First-principles data

1. Cu2ZnSiTe4 in I-4: TASK theoretical electronic band gap 1.13 eV [experiment: Cu2ZnSiTe4 (tetragonal, I-42m): band gap 1.47 eV]
2. Zn$_{2}$PdTi$_{3}$ in No. 123: r2SCAN+rVV10 Wulff-averaged surface energy 2.08 J m-2, flatness of the Wulff polyhedron 1, elongation of the equilibrium crystal shape 1.03, 5 nm particle formation energy -0.090 eV/atom
3. MgSr$_{2}$TeO$_{6}$ in No. 12, (1 1 1) facet: r²SCAN surface energy σ 1.36 J m-2
4. K2MgSnS4 in I-4: r2SCAN+rVV10 mean atomic volume 27.3 Å³ per atom
5. BaHCl3 in P21/m: r2SCAN+U ΔSCF, scaled to measurement predicted lowest Ce³⁺ 4f → 5d excitation energy 3.95 eV
6. Na$_{2}$SnC$_{4}$O$_{8}$ in No. 15: HSE06 theoretical electronic band gap 4.10 eV
7. Mn$_{3}$NiY$_{4}$O$_{12}$ in No. 2: r2SCAN+U largest atom-resolved magnetic moment 3.34 Bohr magnetons, magnetization 0.68 T, energy by which FM order is favored over the best competing order 9 meV per magnetic atom
8. AgCuZnSnTe4 in I-4: HSE06 theoretical electronic band gap 0.75 eV
9. RbLuSe2 in R-3m: derived from r2SCAN, and from the RPA on the lowest face (on RPBE's orbitals, with r2SCAN's relaxation) K$_{Ic}$ (Griffith, RPA) 0.234 MPa √m
10. ZrVSn in I4/mmm, (112) surface: r²SCAN surface energy σ 1.48 J m-2
11. MnLi$_{2}$TeO$_{6}$ in No. 146: r2SCAN+U largest atom-resolved magnetic moment 2.62 Bohr magnetons, magnetization 0.37 T, energy by which FM order is favored over the best competing order 5 meV per magnetic atom
12. DyGaO3 in Pnma: r²SCAN formation energy per atom -3.01 eV/atom
13. GaYO$_{3}$ in No. 148: r²SCAN bulk modulus B$_{0}$ 179 GPa
14. Magnéli phase V$_{4}$O$_{7}$: HSE06 formation energy per atom -2.68 eV/atom [experiment: formation enthalpy -2657 kJ/mol, or -2.503 eV/atom (298 K)]
15. Co$_{3}$MnB$_{4}$ in No. 6, (0 1 2) facet, spin-restricted: r²SCAN surface energy σ 2.43 J m-2
16. In$_{3}$ScS$_{6}$ in No. 141: the study of doping limits (r2SCAN+rVV10, against HSE06's band edges) p-type Fermi level limit above E$_{v}$ 0.93 eV, upper limit of the Fermi level under n-type doping, measured down from the CBM -0.32 eV
17. TiSb in No. 198: r²SCAN total magnetic moment per atom 0.00 Bohr magnetons per atom
18. Mg4AuHg3 in P4/mmm, (110) surface: r²SCAN surface energy σ 0.67 J m-2
19. MoTe7S8O32 in P1: r²SCAN mean atomic volume 14.9 Å³ per atom
20. Mo$_{5}$C$_{2}$ in No. 15, (1 1 $\bar{1}$) facet: GGA-PBEsol E$_{vac}$ − E$_{F}$ 4.27 eV
21. Heusler Au2ZrIn in Fm-3m, (110) surface: r²SCAN surface energy σ 1.14 J m-2
22. Cd$_{4}$HgTe$_{5}$ in No. 160: HSE06 theoretical lowest direct bandgap 1.03 eV [experiment: Cd4HgTe5 (alloy, F-43m): band gap 1.05 eV (300 K, optical transmission)]
23. Ruddlesden–Popper Zr$_{2}$Ba$_{3}$O$_{7}$, interstitial Li: r²SCAN (remark: may include the filling of a band) interstitial lithium binding energy -1.58 eV, insertion voltage for a single Li atom -1.58 V
24. Nb$_{3}$B$_{2}$ in No. 127, (2 0 1) facet: the study of adsorption in BEEF-vdW (on RPBE's structures) standard deviation of the hydrogen adsorption energy over the BEEF-vdW ensemble 0.05 eV